DFT-r2SCAN predicts that Fe₁₅Pd₄₄Be (P4/m) has a cell volume per atom of 14.3 Å³/atom.
DFT-r2SCAN predicts that BaSnAs₂ (I4̄2d) has a cell volume per atom of 31.8 Å³/atom.
DFT-r2SCAN predicts that BaCa (P4/mmm) has a cell volume per atom of 54.2 Å³/atom.
revTPSS predicts that Cu2Sb-type MnAlGe (P4/nmm) has a cell volume per atom of 14.4 Å³/atom. Experimentally, it has a volume of 15.15 Å³/atom (diffraction).
DFT-r2SCAN gives Re₂N₃ (Cmcm) a cell volume per atom of 10.7 Å³/atom.
DFT-r2SCAN gives CuAl₂PS₂ (I4̄m2) a cell volume per atom of 19.0 Å³/atom.
r²SCAN+rVV10 predicts that CaDy2Se4 (P2/m) has a cell volume per atom of 27.9 Å³/atom.
DFT-r2SCAN predicts that KGa2Mo6N9 (P-6c2) has a cell volume per atom of 12.0 Å³/atom.
DFT-r2SCAN gives Gd₁₅TiO₂₄ (C2) a cell volume per atom of 15.4 Å³/atom.
r²SCAN+rVV10 gives Ti₃Ge₇TcSiF₃₂ (Cm) a cell volume per atom of 14.1 Å³/atom.
r²SCAN+rVV10 gives cinnabar-type HgTe a cell volume per atom of 30.8 Å³/atom. As measured, HgTe (F-43m) has a volume of 34.01 Å³/atom (diffraction).
DFT-r2SCAN gives LaCuZn₄ (P6̄m2) a cell volume per atom of 17.3 Å³/atom.
r²SCAN+rVV10 predicts that Cs₃Sc₄Se₈ (R3̄m) has a cell volume per atom of 29.8 Å³/atom.
DFT-r2SCAN gives Ni3S4 (Fd-3m) a cell volume per atom of 14.9 Å³/atom. In experiments on it, the volume is 16.05 Å³/atom (diffraction).
r²SCAN+U gives NiS2O7 (P21/c) a cell volume per atom of 14.2 Å³/atom.
DFT-r2SCAN predicts that VNi₃ (P2₁/m) has a cell volume per atom of 10.9 Å³/atom. Measurements on VNi3 (I4/mmm) find a volume of 11.31 Å³/atom (diffraction).
r²SCAN+rVV10 gives Sc₂O₂Te (C2/c) a cell volume per atom of 16.7 Å³/atom.
DFT-r2SCAN gives Ba₄Sn₃O₁₀ (C2/c) a cell volume per atom of 18.9 Å³/atom.
DFT-r2SCAN gives Ag₂HfO₃ (P6₃/mcm) a cell volume per atom of 15.1 Å³/atom.
r²SCAN+rVV10 gives AlB2-type MnB2 (P6/mmm) a cell volume per atom of 7.8 Å³/atom. Experiment gives MnB2 (P6/mmm) a volume of 7.93 Å³/atom (diffraction).
DFT-r2SCAN gives CaHfO₃ (R3̄) a cell volume per atom of 13.5 Å³/atom.
r²SCAN+rVV10 gives TbIrSe3 (Pnma) a cell volume per atom of 20.8 Å³/atom.
DFT-r2SCAN gives CsGaS₃ (P2₁/c) a cell volume per atom of 29.9 Å³/atom.
vdW-DF-cx predicts that BiSbSe₂S₂ (Cmc2₁) has a cell volume per atom of 25.1 Å³/atom.